Relaxed structures from a DFT study of Co on Ti's site in Pb2ZrTiO6 (R3m)

They can include metastable forms and reference structures, such as a clean host or a free molecule. Learned potentials proposed many of the starting structures, and made any amorphous part.

A periodic cell (1 Co, 36 O, 12 Pb, 5 Ti and 6 Zr atoms, net moment 5 μB), relaxed in DD-RSH-CAM with forces of up to 0.19 eV/Å left:
60
Lattice="5.7339 -6.621 -4.7477 -2.867 8.2762 -4.7477 5.7339 6.621 4.7477" pbc="T T T"
O 4.208 2.357 -7.586
Co 2.855 1.552 -6.354
O 5.777 -1.716 -5.327
O 4.335 0.699 -5.31
O 1.439 5.779 -5.315
O 4.309 5.77 -5.312
O 7.152 5.798 -5.323
O 2.894 3.213 -5.233
Pb 2.891 -1.535 -4.75
Pb 0.036 3.322 -4.728
Pb 5.693 3.365 -4.728
Pb 8.548 8.252 -4.731
Zr 5.745 0.083 -3.901
Zr 8.595 4.908 -3.873
Zr 2.863 5.092 -3.824
O 4.317 -0.982 -2.875
O 7.195 -0.977 -2.883
O 5.716 1.755 -2.876
O 1.395 4.051 -2.892
O 4.348 4.068 -2.896
O 7.072 4.071 -2.871
O 8.629 6.652 -2.916
O 7.185 8.954 -2.914
O 1.508 9.08 -2.878
O 4.211 9.084 -2.898
O 2.872 6.763 -2.827
Pb 5.686 -2.937 -2.473
Pb 8.661 1.63 -2.383
Pb 2.886 1.784 -2.367
Pb -0.117 6.623 -2.389
Pb 5.79 6.78 -2.414
Pb 2.866 11.536 -2.406
Ti 8.609 -1.664 -1.487
Ti 2.833 -1.641 -1.471
Ti 0.008 3.309 -1.488
Ti 5.753 3.349 -1.486
Ti 2.871 8.261 -1.481
O 2.883 -0.021 -0.573
O 8.593 -0.012 -0.62
O 1.438 2.458 -0.584
O 4.302 2.464 -0.585
O 7.135 2.454 -0.579
O 10.051 2.46 -0.589
O 5.721 4.934 -0.554
O 7.173 7.398 -0.605
O 4.317 7.49 -0.586
O 2.871 9.945 -0.599
O 4.311 12.417 -0.582
O 1.482 7.454 -0.542
Pb 5.709 0.168 0.004
Pb 2.882 4.946 0.031
Zr 2.815 1.636 0.922
Zr 8.611 1.708 0.888
Zr 5.758 6.621 0.878
O 2.892 3.4 1.865
O 8.606 3.408 1.883
O 4.2 5.775 1.859
O 7.297 5.759 1.864
O 5.723 8.369 1.854
O 4.408 10.71 1.865

A periodic cell (1 Co, 36 O, 12 Pb, 5 Ti and 6 Zr atoms, charge -1), relaxed in DD-RSH-CAM with forces of up to 0.11 eV/Å left:
60
Lattice="5.7339 -6.621 -4.7477 -2.867 8.2762 -4.7477 5.7339 6.621 4.7477" pbc="T T T"
O 4.213 2.424 -7.593
Pb 2.873 4.819 -7.098
Co 2.867 1.651 -6.39
O 5.731 -1.665 -5.327
O 4.29 0.817 -5.332
O 2.872 3.303 -5.338
O 1.414 5.791 -5.316
O 4.322 5.784 -5.32
O 7.172 5.826 -5.329
Pb 2.876 -1.406 -4.788
Pb 5.557 3.205 -4.781
Pb 0.143 3.265 -4.755
Pb 2.892 8.317 -4.708
Zr 5.74 -0.021 -3.856
Zr 8.595 4.912 -3.862
Zr 2.869 4.994 -3.849
O 4.192 -0.849 -2.877
O 7.272 -0.846 -2.878
O 5.72 1.745 -2.897
O 4.352 4.033 -2.884
O 1.371 4.051 -2.88
O 2.872 6.727 -2.878
O 8.595 6.715 -2.861
O 1.51 9.056 -2.889
O 4.229 9.063 -2.897
O 7.084 4.085 -2.847
O 7.25 9.043 -2.844
Pb 8.606 1.637 -2.377
Pb 2.898 1.73 -2.407
Pb -0.111 6.691 -2.366
Pb 5.862 6.72 -2.389
Ti 2.883 -1.653 -1.492
Ti 8.604 -1.669 -1.475
Ti -0.009 3.321 -1.489
Ti 5.76 3.336 -1.505
Ti 2.868 8.276 -1.48
O 2.844 -0.01 -0.569
O 8.616 -0.015 -0.584
O 1.417 2.487 -0.578
O 4.304 2.48 -0.584
O 7.147 2.458 -0.584
O 10.053 2.464 -0.579
O 5.725 4.948 -0.588
O 7.184 7.425 -0.584
O 1.447 7.469 -0.573
O 4.285 7.466 -0.578
O 2.877 9.935 -0.591
O 4.288 12.453 -0.579
Pb 2.884 4.969 0.033
Pb 2.873 14.853 0.004
Zr 2.866 1.653 0.872
Zr 8.62 1.709 0.888
Zr 5.743 6.638 0.871
O 2.853 3.406 1.864
O 8.592 3.393 1.919
O 4.229 5.739 1.851
O 7.237 5.734 1.856
O 5.726 8.375 1.86
O 4.379 10.717 1.892
Pb 5.785 3.353 2.367

A periodic cell (1 Co, 36 O, 12 Pb, 5 Ti and 6 Zr atoms, charge -1, net moment 4 μB), relaxed in DD-RSH-CAM with forces of up to 0.13 eV/Å left:
60
Lattice="5.7339 -6.621 -4.7477 -2.867 8.2762 -4.7477 5.7339 6.621 4.7477" pbc="T T T"
Pb 2.876 1.66 -9.443
O 4.252 2.433 -7.655
Pb 2.889 4.901 -7.114
Co 2.871 1.685 -6.284
O 5.764 -1.685 -5.326
O 4.356 0.744 -5.296
O 2.887 3.321 -5.348
O 1.425 5.788 -5.323
O 4.309 5.789 -5.334
O 7.167 5.813 -5.327
Pb 2.863 -1.485 -4.759
Pb 0.026 3.32 -4.721
Pb 5.675 3.264 -4.735
Pb 2.892 8.3 -4.723
Zr 5.731 -0.014 -3.858
Zr 2.869 4.987 -3.854
Zr 8.589 4.951 -3.86
O 4.208 -0.883 -2.875
O 7.273 -0.878 -2.884
O 5.749 1.743 -2.899
O 4.363 4.044 -2.897
O 1.368 4.058 -2.895
O 7.072 4.093 -2.872
O 2.878 6.726 -2.883
O 8.598 6.719 -2.869
O 7.211 9.049 -2.903
O 1.524 9.052 -2.89
O 4.221 9.059 -2.9
Pb 8.6 1.62 -2.388
Pb 2.892 1.715 -2.391
Pb -0.077 6.674 -2.362
Pb 5.817 6.737 -2.372
Ti 2.883 -1.656 -1.485
Ti 8.603 -1.658 -1.49
Ti -0.002 3.313 -1.483
Ti 5.751 3.339 -1.495
Ti 2.865 8.275 -1.486
O 2.872 -0.012 -0.591
O 8.586 -0.005 -0.599
O 1.426 2.479 -0.596
O 4.305 2.469 -0.606
O 7.146 2.468 -0.593
O 10.046 2.476 -0.587
O 5.697 4.932 -0.573
O 1.462 7.456 -0.577
O 4.281 7.464 -0.581
O 2.872 9.942 -0.583
O 4.3 12.428 -0.573
O 7.127 7.357 -0.547
Pb 2.876 4.977 0.027
Zr 2.891 1.655 0.866
Zr 8.599 1.711 0.88
Zr 5.742 6.635 0.884
O 2.862 3.403 1.857
O 8.584 3.411 1.893
O 4.207 5.736 1.862
O 7.234 5.725 1.871
O 5.7 8.379 1.861
O 4.387 10.728 1.865
Pb 5.774 3.358 2.373

A periodic cell (1 Co, 36 O, 12 Pb, 5 Ti and 6 Zr atoms, charge -2, net moment 3 μB), relaxed in DD-RSH-CAM with forces of up to 0.11 eV/Å left:
60
Lattice="5.7339 -6.621 -4.7477 -2.867 8.2762 -4.7477 5.7339 6.621 4.7477" pbc="T T T"
Pb 2.92 1.639 -9.424
O 4.266 2.48 -7.706
Pb 3.051 4.84 -7.089
Co 2.872 1.663 -6.307
O 5.796 -1.68 -5.331
O 4.433 0.763 -5.265
O 3.044 3.458 -5.262
O 1.4 5.795 -5.272
O 7.174 5.796 -5.314
O 4.31 5.882 -5.316
Pb 5.504 3.134 -4.786
Pb 0.003 3.402 -4.718
Pb 2.982 8.287 -4.716
Zr 5.684 -0.075 -3.859
Zr 8.525 4.894 -3.908
Zr 2.881 4.994 -3.837
O 7.293 -0.848 -2.886
O 5.791 1.704 -2.907
O 1.414 4.048 -2.883
O 4.416 4.063 -2.861
O 8.743 6.635 -2.942
O 2.918 6.758 -2.861
O 4.308 9.011 -2.924
O 7.18 9.021 -2.938
O 1.566 9.073 -2.856
O 4.181 -0.896 -2.849
O 7.14 4.032 -2.793
Pb 8.346 1.632 -2.453
Pb 2.778 1.724 -2.389
Pb -0.269 6.58 -2.426
Pb 5.751 6.932 -2.409
Ti 2.929 -1.653 -1.486
Ti 8.639 -1.632 -1.482
Ti -0.036 3.299 -1.482
Ti 5.707 3.377 -1.5
Ti 2.809 8.255 -1.483
O 2.844 -0.011 -0.587
O 8.588 0.001 -0.619
O 7.124 2.409 -0.597
O 1.428 2.475 -0.613
O 4.277 2.467 -0.622
O 10.052 2.517 -0.578
O 4.304 7.435 -0.583
O 2.958 9.918 -0.583
O 4.322 12.401 -0.601
O 5.733 4.858 -0.484
O 7.097 7.281 -0.513
O 1.521 7.463 -0.511
Pb 8.418 5.226 -0.052
Pb 2.823 4.975 0.028
Zr 8.633 1.761 0.833
Zr 2.953 1.649 0.86
Zr 5.677 6.68 0.888
O 4.453 10.773 1.84
O 2.773 3.387 1.865
O 8.513 3.414 1.901
O 4.201 5.677 1.867
O 7.189 5.735 1.875
O 5.729 8.399 1.878
Pb 5.887 3.429 2.331

A periodic cell (1 Co, 36 O, 12 Pb, 5 Ti and 6 Zr atoms, charge +3, net moment 4 μB), relaxed in DD-RSH-CAM:
60
Lattice="5.7339 -6.621 -4.7477 -2.867 8.2762 -4.7477 5.7339 6.621 4.7477" pbc="T T T"
O 4.322 2.282 -7.695
Co 2.751 1.753 -6.486
O 5.813 -1.615 -5.374
O 4.117 0.785 -5.291
O 3.019 3.288 -5.319
O 7.136 5.621 -5.287
O 1.441 5.822 -5.339
O 4.294 5.798 -5.29
Pb 5.743 3.44 -4.694
Zr 2.867 5.044 -3.899
Zr 5.794 0.022 -3.848
Zr 8.614 5.058 -3.815
O 1.305 3.852 -3.25
O 7.342 9.116 -2.966
O 4.295 -0.992 -2.91
O 7.135 3.966 -2.939
O 4.386 4.177 -2.857
O 4.312 8.883 -2.913
O 7.23 -0.879 -2.848
O 5.615 1.735 -2.844
O 2.719 6.69 -2.791
O 1.61 9.162 -2.813
O 8.486 6.645 -2.722
Pb 5.759 -3.037 -2.49
Pb -0.009 6.743 -2.494
Pb 8.563 1.621 -2.412
Pb 2.899 1.677 -2.428
Pb 5.708 6.657 -2.421
Pb 3.073 11.545 -2.383
Ti 8.671 -1.699 -1.47
Ti 5.734 3.311 -1.49
Ti 2.885 8.145 -1.523
Ti 2.903 -1.626 -1.449
Ti -0.07 3.346 -1.42
O 2.948 0.039 -0.601
O 8.669 -0.035 -0.608
O 7.105 2.412 -0.558
O 1.372 2.465 -0.618
O 4.298 2.572 -0.553
O 5.88 4.985 -0.588
O 9.988 2.624 -0.522
O 4.166 7.256 -0.543
O 1.385 7.614 -0.545
O 6.759 8.015 -0.513
O 3.514 9.879 -0.539
O 4.3 12.583 -0.504
Pb 0.18 0.105 -0.128
Pb 5.778 0.119 -0.055
Pb 2.867 4.895 -0.005
Pb 8.599 4.882 0.068
Pb 5.508 9.621 0.245
Zr 8.62 1.613 0.87
Zr 2.935 1.683 0.927
Zr 5.685 6.5 0.898
O 2.755 3.406 1.887
O 8.469 3.374 1.895
O 4.238 5.6 1.9
O 7.288 5.816 1.862
O 5.454 8.29 1.93
O 4.459 10.745 1.864

A periodic cell (1 Co, 36 O, 12 Pb, 5 Ti and 6 Zr atoms, charge +1, net moment 4 μB), relaxed in DD-RSH-CAM with forces of up to 0.11 eV/Å left:
60
Lattice="5.7339 -6.621 -4.7477 -2.867 8.2762 -4.7477 5.7339 6.621 4.7477" pbc="T T T"
O 4.225 2.486 -7.687
Pb 2.894 4.881 -7.175
Co 2.882 1.76 -6.43
O 2.855 3.317 -5.357
O 5.737 -1.635 -5.331
O 4.312 0.877 -5.3
O 1.414 5.816 -5.334
O 4.315 5.795 -5.303
O 7.155 5.763 -5.305
Pb 5.735 -6.529 -4.759
Pb 2.898 -1.726 -4.673
Pb 5.809 3.353 -4.707
Pb 2.876 8.186 -4.723
Zr 2.864 4.879 -3.924
Zr 5.85 -0.036 -3.824
Zr 8.582 5.081 -3.82
O 4.202 -0.798 -2.922
O 5.694 1.743 -2.865
O 1.285 4.145 -2.885
O 4.399 4.125 -2.888
O 7.092 4.072 -2.882
O 2.851 6.67 -2.895
O 1.543 9.036 -2.874
O 4.223 9.022 -2.854
O 7.275 9.159 -2.95
O 7.276 -0.929 -2.833
O 8.585 6.786 -2.836
Pb 3.056 1.528 -2.456
Pb 8.676 1.797 -2.402
Pb 0.19 6.504 -2.446
Pb 5.513 6.555 -2.421
Pb 2.804 11.585 -2.367
Ti 2.859 -1.671 -1.475
Ti 8.589 -1.634 -1.465
Ti 0.051 3.3 -1.479
Ti 5.752 3.313 -1.476
Ti 2.859 8.303 -1.466
O 2.9 0.003 -0.607
O 8.598 -0.003 -0.559
O 1.396 2.513 -0.554
O 4.301 2.517 -0.593
O 7.167 2.544 -0.569
O 10.011 2.542 -0.598
O 5.706 4.988 -0.58
O 4.273 7.442 -0.571
O 1.414 7.46 -0.575
O 7.137 7.464 -0.555
O 2.857 9.917 -0.566
O 4.317 12.408 -0.558
Pb 2.918 4.854 0.015
Pb 5.624 9.967 0.041
Zr 2.914 1.63 0.876
Zr 8.567 1.635 0.882
Zr 5.68 6.584 0.954
O 8.614 3.444 1.836
O 4.343 10.712 1.833
O 2.904 3.381 1.865
O 4.215 5.703 1.921
O 7.233 5.743 1.879
O 5.679 8.379 1.872

A periodic cell (1 Co, 36 O, 12 Pb, 5 Ti and 6 Zr atoms, charge +3, net moment 2 μB), relaxed in DD-RSH-CAM with forces of up to 0.13 eV/Å left:
60
Lattice="5.7339 -6.621 -4.7477 -2.867 8.2762 -4.7477 5.7339 6.621 4.7477" pbc="T T T"
O 4.296 2.26 -7.637
O 1.658 2.6 -7.556
Co 2.906 1.668 -6.499
O 4.157 0.702 -5.392
O 7.153 5.716 -5.391
O 5.798 -1.621 -5.33
O 1.425 5.715 -5.295
O 3.578 3.332 -5.21
O 4.354 5.907 -5.189
Pb 5.46 3.331 -4.394
Zr 8.614 4.997 -3.972
Zr 5.773 -0.084 -3.827
Zr 2.794 5.04 -3.817
O 6.997 3.912 -3.173
O 8.485 6.669 -2.976
O 4.226 -0.929 -2.872
O 5.467 1.762 -2.949
O 1.329 4.082 -2.887
O 4.315 8.992 -2.936
O 1.59 9.095 -2.879
O 7.224 -0.885 -2.81
O 2.808 6.728 -2.807
O 4.405 4.269 -2.73
Pb 2.673 1.449 -2.492
Pb 0.04 6.586 -2.465
Pb 5.522 6.674 -2.489
Pb 5.996 -3.275 -2.406
Pb 8.636 1.753 -2.384
Ti 2.951 -1.698 -1.479
Ti 0.019 3.303 -1.482
Ti 2.783 8.315 -1.459
Ti 8.644 -1.634 -1.434
Ti 5.657 3.341 -1.347
O 3.043 9.941 -0.661
O 2.898 -0.02 -0.599
O 7.147 2.478 -0.632
O 10.01 2.571 -0.586
O 5.87 4.994 -0.552
O 4.269 7.441 -0.576
O 7.251 7.705 -0.609
O 4.311 12.459 -0.597
O 8.733 0.006 -0.541
O 1.394 2.485 -0.548
O 1.269 7.687 -0.542
O 4.326 2.595 -0.417
Pb 5.865 0.079 -0.006
Pb 2.802 4.792 0.009
Pb 5.6 9.902 0.031
Pb 8.549 4.914 0.063
Zr 2.891 1.579 0.885
Zr 8.719 1.659 0.913
Zr 5.583 6.581 0.902
O 8.494 3.459 1.828
O 7.276 5.909 1.801
O 4.351 10.687 1.824
O 2.696 3.336 1.891
O 4.2 5.654 1.888
O 5.698 8.354 1.889
Pb 5.78 3.253 2.282
Pb 5.792 6.546 4.667

A periodic cell (1 Co, 36 O, 12 Pb, 5 Ti and 6 Zr atoms, charge +3, net moment 6 μB), relaxed in DD-RSH-CAM with forces of up to 0.15 eV/Å left:
60
Lattice="5.7339 -6.621 -4.7477 -2.867 8.2762 -4.7477 5.7339 6.621 4.7477" pbc="T T T"
O 4.319 2.261 -7.672
O 1.584 2.577 -7.544
Co 2.956 1.642 -6.512
O 7.15 5.732 -5.371
O 5.826 -1.622 -5.329
O 4.124 0.638 -5.288
O 1.41 5.699 -5.293
O 3.603 3.289 -5.25
O 4.338 5.899 -5.206
Pb 5.487 3.303 -4.415
Zr 8.621 5.012 -3.963
Zr 5.77 -0.094 -3.823
Zr 2.803 5.038 -3.824
O 7.009 3.911 -3.172
O 8.506 6.692 -2.955
O 4.249 -0.966 -2.859
O 5.468 1.751 -2.947
O 1.335 4.073 -2.892
O 4.292 8.983 -2.936
O 1.597 9.102 -2.881
O 7.236 -0.898 -2.815
O 4.412 4.26 -2.765
O 2.793 6.715 -2.807
Pb 2.683 1.451 -2.496
Pb 0.076 6.567 -2.452
Pb 5.519 6.671 -2.486
Pb 6.003 -3.291 -2.42
Pb 8.642 1.746 -2.379
Ti 2.952 -1.698 -1.488
Ti 0.014 3.297 -1.479
Ti 2.786 8.335 -1.463
Ti 8.646 -1.628 -1.437
Ti 5.665 3.349 -1.364
O 3.033 9.96 -0.654
O 2.907 -0.015 -0.611
O 8.698 0.014 -0.55
O 1.391 2.474 -0.552
O 7.138 2.487 -0.64
O 10.006 2.581 -0.572
O 5.856 4.998 -0.56
O 4.27 7.454 -0.582
O 4.297 12.486 -0.59
O 1.261 7.717 -0.541
O 7.225 7.718 -0.539
O 4.322 2.606 -0.44
Pb 5.864 0.071 -0.017
Pb 2.807 4.801 0.008
Pb 5.598 9.905 0.032
Pb 8.545 4.924 0.063
Zr 2.915 1.586 0.868
Zr 8.7 1.658 0.912
Zr 5.596 6.6 0.89
O 8.464 3.461 1.838
O 7.28 5.924 1.794
O 4.346 10.712 1.84
O 2.706 3.341 1.89
O 4.207 5.657 1.885
O 5.673 8.363 1.907
Pb 5.779 3.274 2.287
Pb 5.784 6.562 4.659

A periodic cell (1 Co, 36 O, 12 Pb, 5 Ti and 6 Zr atoms, net moment 3 μB), relaxed in DD-RSH-CAM with forces of up to 0.14 eV/Å left:
60
Lattice="5.7339 -6.621 -4.7477 -2.867 8.2762 -4.7477 5.7339 6.621 4.7477" pbc="T T T"
O 4.244 2.349 -7.617
Co 2.815 1.54 -6.354
O 5.727 -1.713 -5.302
O 4.331 0.753 -5.299
O 2.838 3.264 -5.265
O 1.431 5.785 -5.301
O 4.314 5.801 -5.307
O 7.158 5.81 -5.314
Pb 2.889 -1.567 -4.738
Pb 5.693 3.384 -4.718
Zr 5.716 0.076 -3.897
Zr 8.581 4.924 -3.89
Zr 2.813 5.078 -3.824
O 7.161 -0.987 -2.879
O 4.248 -0.935 -2.864
O 5.696 1.751 -2.855
O 4.293 4.024 -2.948
O 1.354 4.057 -2.856
O 7.047 4.074 -2.89
O 8.702 6.646 -2.909
O 1.527 9.044 -2.86
O 7.226 8.97 -2.904
O 4.241 9.086 -2.914
O 2.918 6.753 -2.824
Pb 5.917 -2.997 -2.48
Pb 8.716 1.668 -2.403
Pb 2.901 1.77 -2.386
Pb -0.217 6.661 -2.416
Pb 5.711 6.747 -2.393
Ti 2.908 -1.642 -1.476
Ti 8.656 -1.64 -1.472
Ti 0.036 3.334 -1.484
Ti 5.756 3.313 -1.478
Ti 2.827 8.265 -1.474
O 2.853 -0.025 -0.572
O 8.576 0.002 -0.613
O 1.412 2.461 -0.564
O 4.285 2.466 -0.583
O 7.122 2.486 -0.564
O 10.035 2.461 -0.599
O 5.665 4.937 -0.586
O 7.164 7.366 -0.596
O 4.317 7.488 -0.586
O 2.897 9.936 -0.597
O 4.321 12.396 -0.583
O 1.49 7.462 -0.503
Pb 0.055 0.011 0.005
Pb 5.811 0.119 0.014
Pb 2.886 4.981 0.02
Pb 5.706 9.915 0.025
Zr 2.881 1.64 0.912
Zr 8.671 1.695 0.891
Zr 5.753 6.62 0.868
O 2.81 3.391 1.871
O 8.55 3.407 1.879
O 7.237 5.719 1.865
O 4.164 5.765 1.855
O 5.689 8.356 1.855
O 4.375 10.687 1.853
Pb 5.914 3.309 2.323

A periodic cell (1 Co, 36 O, 12 Pb, 5 Ti and 6 Zr atoms, net moment 5 μB), relaxed in DD-RSH-CAM with forces of up to 0.14 eV/Å left:
60
Lattice="5.7339 -6.621 -4.7477 -2.867 8.2762 -4.7477 5.7339 6.621 4.7477" pbc="T T T"
O 4.263 2.459 -7.649
Pb 3.007 4.908 -7.148
Co 2.804 1.658 -6.197
O 4.284 0.866 -5.351
O 5.666 -1.654 -5.334
O 2.917 3.29 -5.344
O 1.44 5.803 -5.325
O 4.331 5.771 -5.325
O 7.177 5.82 -5.323
Pb 5.589 3.263 -4.75
Pb 2.897 -1.652 -4.725
Pb -2.775 8.281 -4.691
Zr 5.758 -0.018 -3.864
Zr 2.806 4.992 -3.854
Zr 8.526 4.952 -3.867
O 4.181 -0.857 -2.894
O 7.216 -0.905 -2.874
O 5.653 1.738 -2.887
O 1.33 4.073 -2.871
O 4.333 4.069 -2.904
O 7.054 4.068 -2.86
O 2.966 6.713 -2.869
O 8.707 6.71 -2.884
O 1.561 9.043 -2.867
O 7.293 9.029 -2.86
O 4.269 9.05 -2.899
Pb 2.974 1.706 -2.406
Pb 8.69 1.657 -2.396
Pb -0.246 6.632 -2.431
Pb 5.574 6.666 -2.41
Ti 8.628 -1.668 -1.479
Ti 2.919 -1.636 -1.484
Ti 0.037 3.318 -1.491
Ti 5.775 3.328 -1.493
Ti 2.807 8.287 -1.476
O 2.861 -0.01 -0.577
O 8.578 -0.011 -0.584
O 1.407 2.513 -0.565
O 4.292 2.485 -0.591
O 7.129 2.482 -0.561
O 10.025 2.486 -0.591
O 5.684 4.963 -0.587
O 4.313 7.466 -0.591
O 7.216 7.465 -0.567
O 2.918 9.928 -0.575
O 4.34 12.401 -0.586
O 1.466 7.464 -0.533
Pb 5.837 0.047 0.008
Pb 2.894 4.968 0.012
Pb 5.63 9.962 0.007
Zr 8.674 1.649 0.892
Zr 2.938 1.656 0.887
Zr 5.727 6.623 0.896
O 4.356 10.726 1.839
O 2.848 3.413 1.864
O 8.585 3.403 1.854
O 7.203 5.705 1.865
O 4.187 5.77 1.855
O 5.663 8.373 1.867
Pb 5.897 3.361 2.343

A periodic cell (1 Co, 36 O, 12 Pb, 5 Ti and 6 Zr atoms, net moment 5 μB), relaxed in DD-RSH-CAM with forces of up to 0.15 eV/Å left:
60
Lattice="5.7339 -6.621 -4.7477 -2.867 8.2762 -4.7477 5.7339 6.621 4.7477" pbc="T T T"
O 4.285 2.44 -7.677
Co 2.928 1.741 -6.349
O 5.73 -1.679 -5.324
O 4.416 0.849 -5.314
O 3.02 3.346 -5.343
O 1.427 5.803 -5.316
O 4.318 5.837 -5.316
O 7.168 5.822 -5.307
Pb 5.574 3.245 -4.776
Pb 2.878 -1.707 -4.7
Pb -2.788 8.297 -4.73
Pb 2.975 8.277 -4.729
Zr 5.714 0.015 -3.873
Zr 2.794 4.933 -3.891
Zr 8.515 4.986 -3.853
O 4.197 -0.88 -2.878
O 7.224 -0.911 -2.878
O 5.669 1.757 -2.873
O 1.35 4.033 -2.872
O 4.386 4.142 -2.901
O 3.004 6.694 -2.875
O 8.729 6.734 -2.875
O 1.561 9.03 -2.85
O 4.25 9.067 -2.896
O 7.295 9.081 -2.89
O 7.089 4.07 -2.824
Pb 5.452 6.507 -2.474
Pb 5.861 -3.3 -2.408
Pb 2.922 1.666 -2.393
Pb 8.612 1.702 -2.388
Pb -0.214 6.61 -2.403
Ti 2.906 -1.642 -1.483
Ti 8.615 -1.648 -1.48
Ti 0.024 3.3 -1.488
Ti 5.759 3.321 -1.482
Ti 2.827 8.282 -1.474
O 2.863 -0.005 -0.597
O 8.574 0.013 -0.586
O 1.399 2.483 -0.572
O 4.28 2.483 -0.598
O 7.129 2.496 -0.564
O 10 2.524 -0.597
O 5.691 4.962 -0.578
O 4.363 7.47 -0.601
O 2.95 9.932 -0.574
O 4.321 12.42 -0.599
O 1.542 7.442 -0.51
O 7.227 7.499 -0.503
Pb 2.777 4.953 0.02
Pb 5.582 9.933 0.031
Zr 8.661 1.632 0.896
Zr 2.953 1.657 0.884
Zr 5.655 6.593 0.918
O 8.559 3.418 1.846
O 7.22 5.753 1.84
O 4.374 10.753 1.827
O 2.827 3.396 1.88
O 4.168 5.739 1.883
O 5.629 8.368 1.877
Pb 5.868 3.315 2.36

A periodic cell (36 O, 12 Pb, 6 Ti and 6 Zr atoms), relaxed in HSE06 with forces of up to 0.12 eV/Å left:
60
Lattice="5.7339 -6.621 -4.7477 -2.867 8.2762 -4.7477 5.7339 6.621 4.7477" pbc="T T T"
O 4.212 2.43 -7.636
Ti 2.861 1.634 -6.24
O 5.755 -1.666 -5.337
O 4.26 0.787 -5.332
O 2.893 3.302 -5.33
O 1.391 5.777 -5.308
O 4.273 5.816 -5.334
O 7.13 5.756 -5.325
Pb 2.914 8.246 -4.759
Pb 5.747 3.29 -4.749
Zr 5.732 -0.023 -3.878
Zr 2.872 4.936 -3.866
Zr 8.592 4.963 -3.876
O 4.205 -0.888 -2.882
O 7.246 -0.874 -2.884
O 5.669 1.733 -2.892
O 7.111 4.014 -2.892
O 1.355 4.071 -2.875
O 4.412 4.124 -2.881
O 2.843 6.709 -2.889
O 8.586 6.716 -2.891
O 4.249 9.01 -2.889
O 1.544 9.073 -2.875
O 7.249 9.058 -2.889
Pb 5.856 -3.35 -2.433
Pb 2.914 1.566 -2.428
Pb 8.574 1.69 -2.421
Pb -0.032 6.525 -2.431
Pb 5.689 6.667 -2.425
Ti 2.89 -1.692 -1.493
Ti 8.615 -1.652 -1.492
Ti 0.011 3.273 -1.494
Ti 5.72 3.313 -1.49
Ti 2.84 8.261 -1.496
O 2.874 -0.005 -0.585
O 8.604 -0.018 -0.581
O 1.386 2.454 -0.569
O 4.282 2.508 -0.579
O 7.136 2.452 -0.591
O 10.009 2.497 -0.595
O 5.756 4.948 -0.576
O 4.279 7.419 -0.595
O 1.425 7.468 -0.571
O 7.155 7.466 -0.581
O 2.899 9.92 -0.587
O 4.278 12.439 -0.591
Pb 0.026 -0.001 -0.006
Pb 2.852 4.93 -0.008
Pb 8.571 4.974 -0.007
Pb 5.722 9.919 -0.006
Zr 2.892 1.62 0.874
Zr 8.612 1.655 0.874
Zr 5.712 6.611 0.876
O 2.786 3.386 1.853
O 8.53 3.412 1.864
O 4.22 5.696 1.871
O 7.245 5.786 1.852
O 5.678 8.374 1.857
O 4.392 10.751 1.857
Pb 5.772 3.294 2.328

A periodic cell (36 O, 12 Pb, 6 Ti and 6 Zr atoms), relaxed in DD-RSH-CAM with forces of up to 0.12 eV/Å left:
60
Lattice="5.7339 -6.621 -4.7477 -2.867 8.2762 -4.7477 5.7339 6.621 4.7477" pbc="T T T"
O 4.195 2.473 -7.656
Pb 3.046 4.872 -7.181
Ti 2.862 1.618 -6.253
O 5.73 -1.679 -5.353
O 4.277 0.806 -5.352
O 4.299 5.783 -5.355
O 7.147 5.784 -5.352
O 2.874 3.291 -5.346
O 1.394 5.794 -5.31
Pb 2.938 8.235 -4.754
Pb 5.735 3.286 -4.735
Zr 5.72 -0.036 -3.882
Zr 2.872 4.927 -3.878
Zr 8.583 4.959 -3.887
O 7.228 -0.903 -2.904
O 4.168 -0.848 -2.893
O 5.722 1.726 -2.911
O 7.104 4.044 -2.902
O 1.331 4.109 -2.896
O 4.399 4.083 -2.896
O 2.898 6.704 -2.909
O 8.639 6.718 -2.908
O 1.534 9.036 -2.886
O 4.239 9.046 -2.913
O 7.239 9.029 -2.906
Pb 2.874 1.516 -2.429
Pb 8.524 1.697 -2.407
Pb -0.027 6.492 -2.415
Pb 5.678 6.672 -2.415
Ti 2.901 -1.718 -1.498
Ti 8.621 -1.649 -1.503
Ti 0.008 3.256 -1.507
Ti 5.702 3.315 -1.498
Ti 2.83 8.253 -1.505
O 2.834 -0.014 -0.604
O 8.562 -0.024 -0.594
O 1.396 2.469 -0.589
O 4.297 2.472 -0.596
O 7.147 2.475 -0.605
O 10.029 2.466 -0.607
O 5.72 4.944 -0.595
O 1.448 7.428 -0.592
O 4.296 7.447 -0.615
O 7.178 7.437 -0.604
O 2.869 9.915 -0.613
O 4.296 12.397 -0.611
Pb 0.039 0.003 0.002
Pb 2.829 4.921 0.002
Pb 8.548 4.982 0.005
Pb 5.724 9.918 0.005
Zr 2.908 1.602 0.857
Zr 8.627 1.66 0.868
Zr 5.688 6.608 0.871
O 2.806 3.372 1.834
O 7.225 5.77 1.83
O 5.723 8.377 1.839
O 4.377 10.726 1.834
O 8.552 3.415 1.853
O 4.192 5.716 1.857
Pb 5.781 3.283 2.336
